Calculated properties

GW (G₀W₀@PBE) run on lead(II) titanate [Amm2], (001) biaxial strain, ε = +1% finished: calculated lowest direct band-gap energy E_dir = 4.267 eV
LDA run on Cu3Sn [Pmmn], under 3 GPa pressure finished: N(E) within ~0.2 eV of EF = 0.277 states/eV per atom
PBE0@PBE run on WMoO6 [P4cc], (001) biaxial strain, ε = -1.5% finished: calculated lowest direct band-gap energy E_dir = 3.223 eV
LDA+U run on NiPS3 [C2/m], -0.75% biaxial strain in the (001) plane finished: net spin moment = 0.00 μB/atom
MACE-MPA-0 (machine-learned potential) run on La2ScTiO6 [Fm-3m] finished: longitudinal wave speed cL in a polycrystal = 6.399 km s⁻¹, transverse sound velocity vt of the polycrystalline aggregate = 2.910 km s⁻¹, Debye temperature from elastic wave velocities = 417.4 K
rVV10 run on Te [P3121] finished: atomic volume = 35.5 Å^3/atom; vs measured: volume = 33.94 Å³/atom (diffraction)
optB86b-vdW run on ScPb2PS6 [Fm-3m] finished: N(E) within ~0.2 eV of EF = 0.453 states/eV per atom
MACE-MPA-0 (machine-learned potential) run on Li2PbSn [P4/mmm], +1.5% uniaxial strain along [110] finished: E(ε) − E(0) = 0.351 meV/atom, uniaxial stress (tension positive) = 0.328 GPa
PET-MAD-S 1.6 (machine-learned potential) run on HfMo2N3 [C2/m], ordering with C2/m symmetry, 50% of pairs unlike finished: energy relative to the C2/m ordering with 33% unlike pairs = -31.07 meV/atom
PET-OMat-S (machine-learned potential) run on Cs4RhCuC4 [P-3m1] finished: G_VRH = 11.08 GPa, polycrystalline Young's modulus (Hill) = 29.59 GPa, C11 = 30.77 GPa, C12 = 20.30 GPa, C13 = 6.02 GPa, C33 = 198.6 GPa
MACE-MPA-0 (machine-learned potential) run on PbTiS3 [Amm2] finished: E_form = -0.85 eV per atom
PBEsol run on AuZr2 [I4/mmm] finished: atomic volume = 20.5 Å^3/atom; vs measured: volume = 20.52 Å³/atom (diffraction)